{"formula": "Si2CSn", "sg": "Fmm2", "case": "+3.6% biaxial strain in the (001) plane", "xc": "r²SCAN", "remark": "doubtful: the gap is so narrow that the bands may be crossed or inverted", "calculated lowest direct bandgap [eV]": 0.078}
{"formula": "trigonal Pb2ZrS5Se", "sg": "P3m1", "case": "in the ZrSn2S5Se lattice", "xc": "HISS", "calculated lowest direct bandgap [eV]": 1.119}
{"formula": "rhombohedral NbRbO3", "sg": "R3m", "case": "in the KNbO3 lattice", "xc": "HSE", "calculated lowest direct bandgap [eV]": 4.429}
{"formula": "orthorhombic Al2GaN3", "sg": "Imm2", "case": "at a pressure of 10 GPa", "observed": "Al2GaN3 (alloy, P63mc): band gap = 4.87 eV (film, optical transmittance and reflectance)", "xc": "HSE", "calculated lowest direct bandgap [eV]": 4.642}
{"formula": "Ge", "xc": "HSE", "calculated lowest direct bandgap [eV]": 0.834}
{"formula": "orthorhombic TaScO4", "sg": "Cmmm", "xc": "HISS", "calculated lowest direct bandgap [eV]": 5.098, "hole effective mass (harmonic mean over directions) [m0]": 1.830, "arithmetic mean of the Voigt and Reuss shear moduli [GPa]": 110.5, "Young's modulus (Voigt–Reuss–Hill average) [GPa]": 283.9, "ν (Hill average)": 0.285, "polycrystalline P-wave velocity [km s⁻¹]": 7.327}
{"formula": "monoclinic VRbBr6", "sg": "C2/m", "xc": "N12", "calculated lowest direct bandgap [eV]": 0.426}
{"formula": "AuIn3As2Te2", "sg": "P-4m2", "case": "at 8 GPa", "xc": "r²SCAN+D4+SOC", "remark": "doubtful: the gap is so narrow that the bands may be crossed or inverted", "calculated lowest direct bandgap [eV]": 0.031}